Computed values

Compound; Symmetry; System; Method; Remark; Result; lab value
Zr2NbMn8Al; P3m1; -; SevenNet-0 (machine-learned potential); -; bulk modulus K 170 GPa; -
PtCuSn2; P-6m2; neutral Sn vacancy (next to 6 Pt), 32-atom cell; DFT-PBEsol; -; "average outward relaxation of the first-neighbor shell around the defect 0.033 angstrom; maximum change in position of a host atom 0.074 angstrom"; -
GeP (germanium phosphide); -; 2D sheet; DFT (r2SCAN); -; computed VBM–CBM gap 2.0 eV; -
AgCuBr2; R3m; -; DFT-PBE; -; "harmonic mean of the directional hole effective masses 0.515 m_e; VRH shear modulus G 6.89 GPa; Young's modulus E in the Hill approximation 19.34 GPa; C11 41.28 GPa; C12 25.48 GPa"; -
CoSi (cobalt monosilicide); -; film with its surfaces parallel to the (001) planes, about 9 Å thick, with Fe for the outermost Co; DFT-PBE; -; magnetic moment per atom 0.1 μB per atom; -
LiFe6Ge4; R-3m; -; r²SCAN+rVV10; -; "density of states within about 0.4 eV of the Fermi energy 0.449 states/eV per atom; DOS spin polarization near E_F -17.00 %; maximum local spin moment 2.385 μB"; -
ordered NbAs0.5P0.5; Pc; (010) slab, 9.6 Å film; DFT (r2SCAN); -; E_vac − E_CBM 3.9 eV; -
SnGeO4; P-421m; Ta substituting for Sn, 1 in 4; vdW-DF2; doubtful: it includes the strain energy of another functional's geometry; substitution energy E_sub -5.2 eV; -
antifluorite magnesium germanide; -; neutral germanium vacancy, 24-atom cell; DFT-PBEsol; doubtful: the moment doesn't fit the electron count, so bands are partly filled on this k-mesh; computed electronic gap between occupied and empty levels 0.000 eV; -
Mg3F2Br4; I4/mmm; selenium substitutional on bromine, 1 in 16; DFT-PBEsol; -; "total magnetic moment per cell 0.999 μB; maximum local spin moment 0.464 μB"; -
Al3Ag; Pm-3m; -; optB88-vdW; -; computed VBM–CBM gap 0.0 eV; -
delafossite CuInO2; R-3m; Sn substituting for In, 1 in 7; DFT-PBE; -; "lattice constant a 3.368 angstrom; c lattice constant 17.55 angstrom; mean dopant–neighbour distance over the 6 closest atoms 2.145 angstrom; change in cell volume per atom 0.951 %"; -
ordered ZnS0.5Se0.5; R3m; neutral zinc vacancy (next to 3 S and 1 Se), 28-atom cell; DFT-PBEsol; -; "average outward relaxation of the first-neighbor shell around the defect -0.060 angstrom; maximum change in position of a host atom 0.179 angstrom"; -
Ta3Ga2; P4/mbm; lead substitutional on gallium, 1 in 12; DFT (r2SCAN); -; density of states within about 0.4 eV of the Fermi energy 0.319 states/eV per atom; -
ordered In0.5Ga0.5As0.5Sb0.5; R3m; (11-20) slab, 4.3 Å film; DFT (r2SCAN); -; E_vac − E_CBM 3.6 eV; -
ordered GeS0.5Se0.5; Cm; (010) slab, 5.8 Å film; DFT (LDA); -; E_vac − E_CBM 4.6 eV; -
BaH2 (barium hydride); Pnma; (010) slab, 8.2 Å film; DFT (r2SCAN); -; computed VBM–CBM gap 3.2 eV; -
ordered In0.2Ga0.8Sb; R3m; (11-20) slab, 4.5 Å film; DFT-PBEsol; doubtful: it includes the strain energy of another functional's geometry; surface energy per unit area 0.4 J/m2; -
alpha-quartz silicon dioxide; -; -; DFT-PBEsol; -; mean atomic volume 13 Å^3/atom; volume 12.58 Å³/atom (diffraction)
Ta6C2N; P312; (11-20) slab, 10.8 Å film; DFT-PBEsol; -; vacuum work function 3.7 eV; -
Au; Fm-3m; (111) surface, 21.2 Å film; WC; -; density of states within about 0.2 eV of the Fermi energy 0.303 states/eV per atom; -
Y2PCl3; P4/mmm; silicon substitutional on phosphorus, 1 in 4; DFT-PBE; -; substitution energy E_sub 1.8 eV; -
ordered Hf0.5Ti0.5O2; I-4m2; fluorine substitutional on oxygen (next to 1 Hf and 2 Ti), 1 in 20; DFT-PBE; doubtful; "total magnetic moment per cell 0.111 μB; maximum local spin moment 0.023 μB"; -
gamma-triphosphorus pentanitride; -; (100) slab, 3.9 Å film; hybrid DFT (HSE06); -; computed VBM–CBM gap 0.5 eV; P3N5 (amorphous): optical gap 5.1 eV (film, approximate value)